First-principles data

compound; space group; functional; calculated electronic band gap [eV]; experiment
AgCrSe2; R-3m, No. 166; r2SCAN; 0.4; AgCrSe2 (ordered layered phase, R3m): band gap 0.5 eV (single crystal, optical conductivity from reflectivity)
Sc2GeI2; R-3m; HSE06; 0.4; -
GaSCl; Pnma, No. 62; r²SCAN+rVV10; 3.1; -
CuZn3RhO5; P3m1, No. 156; r2SCAN; 1.1; -
PbReO4I; Pmn2_1, No. 31; HSE06; 3.0; -
BiInSe2S; R3m; HSE06+D3; 1.1; -
K2Si4O9 wadeite; -; HSE06; 6.6; -
LaSb2O4Cl; P4/mmm, No. 123; HSE06; 1.5; -
ZrCl2; P-6m2, No. 187; HSE06+D3; 1.3; -
NaAlBr4; P2_12_12_1, No. 19; HSE06; 5.4; -
ScMgGe; Pnma, No. 62; PBE; 0.0; -
BiAsO4; I4_1/amd, No. 141; DD-r²SCANH with spin-orbit coupling; 4.9; -
ZrBr4; Cmmm, No. 65; HSE06; 2.3; -
HfWB2; Amm2; r2SCAN; 0.0; -
Lu3SCl7; P3m1, No. 156; HSE06+D3; 4.9; -
Cs2NbSbO6; P2_1/m, No. 11; HSE06; 4.5; -
LuAgS2; I4_1md, No. 109; DD-r²SCANH with spin-orbit coupling; 2.2; -
Na2AgRe3O12; C2/c, No. 15; HSE06; 4.0; -
Li2In2GeSe6; Cc; r²SCAN+rVV10; 1.6; band gap 2.3 eV (powder)
K4HfWP4; I222; r²SCAN+rVV10; 0.3; -
Rh3S8; R-3, No. 148; r2SCAN; 0.0; -
Li2MgBr4; I-42m, No. 121; r²SCAN+rVV10; 5.2; -
Sc4O4(OH)3F; Cm, No. 8; GW (G0W0 from r²SCAN); 7.3; -
SbSeI; F-43m, No. 216; HSE06; 1.9; SbSeI (Pnma): band gap 1.71 eV